r²SCAN gives rhombohedral Al4Pt2V (space group R-3m, #166) (+2% uniaxial deformation along [1-100]) (remark: not the ground state; doubtful: the result may have an error that comes from the set-up or the analysis) a highest spin moment of any atom of 2.325 μB.

HSE06 gives NiVO4 (space group C2/m) (+1.5% uniaxial strain along [010]) a highest spin moment of any atom of 0.934 μB.

vdW-DF-cx predicts that rokühnite (H4FeO2Cl2) (+1.5% uniaxial deformation along [001]) has a highest spin moment of any atom of 3.525 μB and a uniaxial stress (tension positive) of 0.634 GPa.

HSE06 gives cubic PuSi (space group Fm-3m, #225) (remark: not the ground state) a highest spin moment of any atom of 4.813 μB and a relative energy vs. the Pnma polymorph of 787.6 meV per atom.

In the lab, CrI2 (Cmc21) shows an ordered moment of 2.95 μB (for Cr, 8 K, time-of-flight neutron powder diffraction). PBEsol+SOC predicts that orthorhombic CrI2 has a highest spin moment of any atom of 3.695 μB and a maximum absolute site-resolved orbital moment m_orb of 0.046 μB.

HSE06 predicts that rhombohedral TiIn2CoO6 (space group R3, #146) has a highest spin moment of any atom of 2.715 μB.

GGA-PBEsol gives orthorhombic BiPrSe3 (space group Cmcm, #63) a highest spin moment of any atom of 1.956 μB.

DD-r2SCANH predicts that trigonal Mn2SrF6 (space group P-31m, #162) has a highest spin moment of any atom of 4.687 μB.

GGA-PBEsol predicts that FeZn6 (space group Fm-3m) (remark: doubtful) has a highest spin moment of any atom of 1.215 μB.

MN15-L predicts that NaLi2MoO4 (space group I-42m) has a highest spin moment of any atom of 0.807 μB.

r²SCAN gives rhombohedral NiBaTe2O8 (space group R-3, #148) a highest spin moment of any atom of 1.665 μB and a median optical transition energy E_med of 7.868 eV.

HSE06 gives monoclinic Cr5CsSe8 (space group C2/m, #12) a highest spin moment of any atom of 3.217 μB.

vdW-DF2 predicts that cubic Cu3SrGe4O12 (space group Im-3, #204) has a highest spin moment of any atom of 0.585 μB.

HSE06+D3(BJ) predicts that trigonal VW2Se4Te2 (space group P3m1, #156) (-1% biaxial strain parallel to (0001)) has a highest spin moment of any atom of 1.419 μB.

HSE06 gives monoclinic VZrS3Se (space group Pm, #6) (+0.75% uniaxial deformation along [010]) a highest spin moment of any atom of 1.175 μB.

Experimentally, CoPt3 (L1_2 ordered, Pm-3m) has an ordered moment of 1.64 μB (for Co, bulk, chemically ordered, polarized neutron scattering). LDA gives CoPt3 (space group P4/nmm) (remark: doubtful) a highest spin moment of any atom of 1.758 μB.

HSE06 gives rhombohedral BiRuNaSbO6 (space group R3, #146) (+2.4% biaxial strain parallel to (0001), zero out-of-plane strain) a highest spin moment of any atom of 0.869 μB.

MS2 predicts that rhombohedral MnCN2 (space group R-3m, #166) has a highest spin moment of any atom of 4.411 μB.

r²SCAN predicts that rhombohedral Mn2Ag2NiO6 (space group R3, #146) has a highest spin moment of any atom of 2.850 μB.

r²SCAN gives PuO2 (space group I41/amd) a highest spin moment of any atom of 4.211 μB.

Experimentally, Mn7LaO12 (C2/m) has an ordered moment of 3.86 μB (for Mn, the largest, on the A-site manganese, at 1.5 K, by neutron diffraction, on a powder). HSE06 predicts that cubic Mn7LaO12 (at a pressure of 6 GPa) has a highest spin moment of any atom of 3.931 μB.

HISS gives orthorhombic Cr2Nb2TaN5 (space group Imm2, #44) (at a pressure of 10 GPa) a highest spin moment of any atom of 2.565 μB.

HSE06 predicts that tetragonal MnBaAs2 (space group I4/mmm, #139) (at a pressure of 1.5 GPa) has a highest spin moment of any atom of 3.913 μB.

r²SCAN gives thortveitite-type Co2P2O7 a highest spin moment of any atom of 2.743 μB.